1. TiRuNiAl (#216): HSE06 formation energy -0.8 eV/atom
2. Pb₂SnS₃ (#71), +1.5% equibiaxial strain in (010), other strain components zero: HSE06 computed band gap 0.5 eV
3. Ba₂Co₂OSe₂F₂ (#139): PBEsol formation energy -1.9 eV/atom
4. ordered Ba₀.₅Sr₀.₅Zn₂ (#44): r2SCAN volume 25 Å³/atom
5. CuAlGe2O6 (R3), at 8 GPa: r2SCAN lattice constant a 4.884 Å, lattice constant c 13.17 Å, density 6.074 g/cm³, mean distance to the nearest neighbour 1.864 Å, mean distance from the Ge site to its 6 nearest neighbours 1.894 Å
6. SrH2CaO2BrCl (Cm), on the lattice of SrH2PbO2BrCl: evGW0@r²SCAN computed smallest direct gap 7.391 eV
7. TaNi (P4/nmm): PET-MAD-S 1.6 (machine-learned potential) lowest optical phonon at the zone centre (negative if imaginary) 133.8 cm⁻¹
8. iron platinum (FePt) (#123), using the TaPt cell parameters: PBEsol+SOC density of states within about 0.2 eV of the Fermi level 0.811 states/eV per atom, largest spin moment on one atom 3.083 μB, largest orbital moment on one atom, in size 0.086 μB [experimental value: FePt (P4/mmm): ordered moment 2.8 μB (for Fe, by neutron diffraction, on a bulk sample)]
9. Pd₃Cu₂Ge (#65), uniaxial strain ∥ [010]: -2%: r2SCAN density of states within about 0.2 eV of the Fermi level 0.248 states/eV per atom, energy relative to the unstrained cell 1.886 meV/atom, uniaxial stress, positive in tension -2.212 GPa
10. AlV₃O₆ (#146): HISS (remark: not the ground state) magnetic moment 0.6 μB/atom
11. Ag₂MgSiTe₄ (#121): r2SCAN density 5.160 g/cm³, mean distance to the nearest neighbour 2.637 Å, lattice constant a 6.293 Å, lattice constant c 12.65 Å, mean distance from the Mg site to its 4 nearest neighbours 2.846 Å
12. ordered HgS₀.₂₅Se₀.₅Te₀.₂₅ (#38): r2SCAN volume 30 Å³/atom
13. Ga₄SiO₈ (#12), biaxial ε∥ = +1.5%, (001) plane: r2SCAN energy relative to the unstrained cell 5.206 meV/atom, mean in-plane stress, positive in tension 5.274 GPa
14. RuCoNiAl₃ (#99), biaxial ε∥ = +2%, (001) plane: PBEsol volume 12 Å³/atom
15. BaTeSe₂ (#99), biaxial ε∥ = +2%, (001) plane: r2SCAN (remark: doubtful: the k-points may have missed a band edge, or a crossing of bands) density of states within about 0.2 eV of the Fermi level 0.054 states/eV per atom
16. HfMo4Se10 (P-3m1), on the lattice of HfSn4Se10: r²SCAN+rVV10 (remark: doubtful: two programs disagree under rVV10) mean distance from the Mo site to its 6 nearest neighbours 2.619 Å